[GGA-PBEsol] CoFe4 [Fmmm], (001) biaxial strain, ε = +1%: total magnetic moment per atom = 2.28 Bohr magnetons per atom
[PW91] FeMnPdNi [Pmmm], on the lattice of FePtPdNi: total magnetic moment per atom = 1.90 Bohr magnetons per atom
[PBE+D3(BJ)] SnVTi2Se8 [P-3m1], (0001) biaxial strain, ε = -1.2%: total magnetic moment per atom = 0.09 Bohr magnetons per atom
[r²SCAN] NaCl-type NdS: total magnetic moment per atom = 1.77 Bohr magnetons per atom
[GGA-PBE] In3ScFe2S8 [R-3m], (0001) biaxial strain, ε = +0.75%: total magnetic moment per atom = 0.57 Bohr magnetons per atom
[GGA-PBE] FeCa3BSi2 [C2/m]: total magnetic moment per atom = 0.00 Bohr magnetons per atom
[GGA-PBE] NbCoLa2S6 [P4/mmm] (remark: doubtful): total magnetic moment per atom = 0.01 Bohr magnetons per atom
[DFT-LDA] Co2Ni [P-3m1]: total magnetic moment per atom = 1.24 Bohr magnetons per atom
[GGA-PBEsol] VAlC2 [P3m1], ε_[0001] = -2%, uniaxial: total magnetic moment per atom = 0.03 Bohr magnetons per atom
[r²SCAN] AlDy [Pm-3m]: total magnetic moment per atom = 2.42 Bohr magnetons per atom
[DFT-LDA] ZnFeGa4O8 [F-43m], at 9 GPa: total magnetic moment per atom = 0.29 Bohr magnetons per atom
[r²SCAN] Au3Co [Pm-3m] (remark: not the ground state): total magnetic moment per atom = 0.51 Bohr magnetons per atom
[GGA-PBE] Zn15Fe8Nb6 [Fm-3m]: total magnetic moment per atom = 0.34 Bohr magnetons per atom
[PBE+U] Gd2BaS4 [Pnma]: total magnetic moment per atom = 2.00 Bohr magnetons per atom
[GGA-PBE] CrMnO4 [Cmmm], -2.25% uniaxial strain along [100]: total magnetic moment per atom = 0.16 Bohr magnetons per atom; vs expt.: unstrained Mn0.5Cr0.5O2 (alloy, orthorhombically distorted rutile, CaCl2 type, Pnnm): saturation moment per atom = 0.107 μB
[PBE+U] V3Cr2Sr5O14 [P1]: total magnetic moment per atom = 0.38 Bohr magnetons per atom
[GGA-PBE] Heusler MnCo2Si, shear strain of +6.75% between the [110] and [001] directions: total magnetic moment per atom = 1.25 Bohr magnetons per atom; vs expt.: unstrained MnCo2Si (Fm-3m): saturation moment per atom = 1.225 μB
[r²SCAN] CrMgPBr [Pmm2], shear strain of +4.5% between the [010] and [001] directions: total magnetic moment per atom = 1.00 Bohr magnetons per atom
[PW91] Pt2CoFe [Cmmm]: total magnetic moment per atom = 1.41 Bohr magnetons per atom
[GGA-PBEsol] PdFe [P6_3/mmc]: total magnetic moment per atom = 1.59 Bohr magnetons per atom; vs expt.: PdFe (disordered fcc, Fm-3m): saturation moment per atom = 1.5 μB (298 K, atomically disordered)
[r2SCAN+rVV10] high-temperature hexagonal CuCsCl3 [P6_3/mmc], under 3 GPa: total magnetic moment per atom = 0.20 Bohr magnetons per atom
[GGA-PBE] Ir2Co [P-3m1], (0001) biaxial strain, ε = +1%: total magnetic moment per atom = 0.53 Bohr magnetons per atom
[GGA-PBEsol] Mn2CsP2 [I4/mmm], ferromagnetic (100) planes stacked antiferromagnetically: total magnetic moment per atom = 0.00 Bohr magnetons per atom
[GGA-PBEsol] VZr2N3 [C2/m], (001) biaxial strain, ε = -1%: total magnetic moment per atom = 0.00 Bohr magnetons per atom